Benchmark for C8H8N2O2 (P-1)

Volume: calculated: r2SCAN+rVV10 8.45 Å³/atom | measured: 9.05 Å³/atom (293 K, diffraction); 9.19 Å³/atom (293 K, diffraction)